First-principles data

| formula | symmetry | case | method | remark | calculated VBM–CBM gap [eV] | experiment |
|---|---|---|---|---|---|---|
| cubic Ba2BiTaO6 | Fm-3m | +2% uniaxial strain along [111] | HSE06@PBE | - | 3.61 | Ba2BiTaO6 (R-3): band gap = 3.2 eV (film, 40 nm, optical absorption) |
| ordered In0.75Ga0.25Te | #6 | - | DFT-LDA | doubtful: the gap is so narrow that the bands may be crossed or inverted | 0.10 | - |
| TaNb2Ru9 | #65 | +0.8% biaxial strain in the (100) plane | r²SCAN | - | 0.00 | - |
| Sc2AlN3 | #71 | - | GGA-PBEsol | - | 0.40 | - |
| cubic BaZrO3 | - | -0.8% uniaxial strain along [111] | HSEsol | - | 4.62 | unstrained BaZrO3 (perovskite, Pm-3m): band gap = 5.0 eV (powder, optical spectroscopy) |
| BaSnHf2O6 | P4/mmm | - | HSE06@PBE | - | 4.33 | - |
| Fe2MnPt3Ni2 | #47 | - | GGA-PBE | - | 0.00 | - |
| LuTaO4 | #115 | - | GGA-PBE | - | 2.20 | - |